First-principles data

Mn4Ni3Pd (Im-3m, cubic)
functional: WC
net magnetic moment μ: 0.0 μ_B/atom

LaSnPb2 (P4/mmm)
functional: r2SCAN
electronic density of states near the Fermi level (within about 0.2 eV): 0.607 states/eV per atom
shear modulus (VRH average): 23.32 GPa
Young's modulus E in the Hill approximation: 61.20 GPa
elastic stiffness constant C11: 76.84 GPa
elastic stiffness constant C12: 44.02 GPa
elastic stiffness constant C13: 43.57 GPa

KCrO2 (C2/m, monoclinic), -2% isotropic strain within the (100) plane
functional: PET-OMat-S (machine-learned potential)
strain energy per atom: 7.030 meV/atom
direction-averaged in-plane stress σ_ip (positive for tension): -4.579 GPa

PbSn (Pm-3m, cubic)
functional: MACE-MPA-0 (machine-learned potential)
total-energy difference E − E_I-4m2: -37.21 meV/atom

Re4S3Te5 (P3m1, trigonal)
functional: LDA
formation enthalpy: 0.0 eV per atom

TiNbCr2C2 (P4mm)
functional: LDA
calculated band-gap energy: 0.0 eV

CuAsCl4 (C2/m)
functional: LDA
softest optical mode frequency at q = 0 (negative if unstable): -58.42 cm^-1

Hf2SnSiO8 (I-4m2, tetragonal), +1.5% isotropic strain within the (100) plane
functional: r2SCAN
unit-cell parameter c: 6.474 Å
volumetric mass density: 7.199 g/cm3
mean nearest-neighbour (NN) spacing: 1.839 Å
smallest first-neighbour distance of tin: 1.924 Å
d_max from Sn to its first coordination shell: 1.925 Å
ε_⊥ (normal to the (100) plane): -1.278 %

1T-HfS2, -1.2% isotropic strain within the (0001) plane
functional: PBE+D3(BJ)
remark: without LO-TO splitting
top zone-centre optical mode: 340 cm^-1
observed: unstrained HfS2 (1T, P-3m1): highest zone-centre phonon = 337.4 cm⁻¹ (single crystal, 300 K, Raman scattering)

ZrBr4 (P2/c, monoclinic), same cell size and shape as ZrCl4
functional: r2SCAN+D3(BJ)
mean nearest-neighbour (NN) spacing: 2.523 Å
avg. 1NN shell distance (Br site): 2.618 Å

gamma-HFeO2 (Cmcm, orthorhombic), under an applied pressure of 2.5 GPa
functional: PET-OMat-S (machine-learned potential)
remark: not the ground state; doubtful: the cell's symmetry or starting geometry may have kept it from a lower structure
atomic volume: 9 Å³ per atom
observed: HFeO2 (Cmcm) at ambient pressure: volume = 9.26 Å³/atom (diffraction)

open-framework Si (Si24), +1.5% isotropic strain within the (100) plane
functional: PBEsol
atomic volume: 22 Å³ per atom
observed: unstrained Si (Fd-3m): volume = 20.02 Å³/atom (diffraction)

Mo2SSe2Te (P3m1), P3m1 order with 4% unlike pairs
functional: r2SCAN+D3(BJ)
relative energy vs. the P3m1 ordering with 31% heteroatomic pairs: -2.426 meV/atom

HfZrS4, freestanding sheet, uniaxial strain ε_xx = +2.4%, x ∥ shortest lattice vector
functional: LDA
CBM depth below vacuum: 5.5 eV

R8 Ge (R-3)
functional: PBEsol
electronic density of states near the Fermi level (within about 0.2 eV): 0.133 states/eV per atom
shear modulus (VRH average): 43.84 GPa
Young's modulus E in the Hill approximation: 107.1 GPa
elastic stiffness constant C11: 131.0 GPa
elastic stiffness constant C12: 38.65 GPa
elastic stiffness constant C13: 34.12 GPa
observed: Ge (Fd-3m): shear modulus = 54.5 GPa (isotropic aggregate from single-crystal elastic data), Young's modulus = 131.1 GPa (298 K)

W2IrPt (Pmm2, orthorhombic)
functional: rSCAN
electronic density of states near the Fermi level (within about 0.2 eV): 0.459 states/eV per atom
average Fermi velocity: 5.778 10⁵ m/s